At the mBEEF level, a (110) thin film of Ga2IrSc (~8 Å thick, indexed on the ordered crystal's axes) shows a calculated bandgap energy of 0.00 eV.
When Sr5Nb4O15 (P-3c1) is measured, the optical gap is 4.04 eV (at an unstated temperature, from the onset of diffuse reflectance, on a powder). According to HSE06, Sr5Nb4O15 in P-3m1 has a calculated bandgap energy of 4.18 eV.